Calculated properties

* MnBi2Te4 (R-3m): PBE+D3(BJ) lattice constant a 4.280 Å, lattice constant c 40.39 Å [lab value: a = 4.328, c = 40.912 Å (single crystal, single-crystal X-ray diffraction)]
* Fe2CoNi (P4/mmm), (110) surface, 6.1 Å film: PET-OMat-S (machine-learned potential) surface energy 2.06 J/m2